DFT results

Q: What does DFT-PBEsol give for B2 ruthenium aluminide (Pm-3m, #221)?
A: The DOS within ~0.2 eV of EF is 0.772 states/eV per atom, the mean carrier speed at the Fermi energy is 5.696 10⁵ m/s, the G_VRH is 116.4 GPa, the Hill-averaged Young's modulus is 296.8 GPa, the C11 is 342.2 GPa and the C12 is 159.2 GPa.
Experiment gives it a shear modulus of 106 GPa (polycrystal, experimental column of Table 8) and a Young's modulus of 271 GPa (polycrystal, experimental column of Table 8).

Task: estimate the MACE-MPA-0 (machine-learned potential) result for TiWRuIr (P4mm, #99) (remark: without LO-TO splitting).
Answer: highest Γ-point phonon frequency 236 cm⁻¹

Task: estimate the HSE03 result for PbSb2O6 (P-31m).
Answer: calculated minimum direct band gap 3.347 eV

Q: What does DFT-PBE give for rock-salt lead(II) telluride (Fm-3m, #225) (+1% biaxial strain in the (001) plane)?
A: The mean atomic volume is 36 Å3/atom.
As measured, unstrained PbTe (Fm-3m) has a volume of 29.18 Å³/atom (diffraction).

Task: estimate the PET-OMat-S (machine-learned potential) result for TiMoN (P3m1, #156).
Answer: mean atomic volume 12 Å3/atom

Q: What does DFT (LDA) give for ScAl2N3 (I-4m2, #119)?
A: The ΔEf is -1.7 eV/atom.

Task: estimate the WC result for TiZr3N4 (P4/mmm, #123).
Answer: ΔEf -2.1 eV/atom

Q: What does DFT-PBEsol give for gamma-titanium aluminide (P4/mmm, #123) (+3% biaxial strain in the (001) plane, other dimensions held)?
A: The mean nearest-neighbour distance is 2.866 Å, the shortest Ti nearest-neighbour distance is 2.866 Å and the distance from titanium to the furthest atom in its first coordination sphere is 2.882 Å.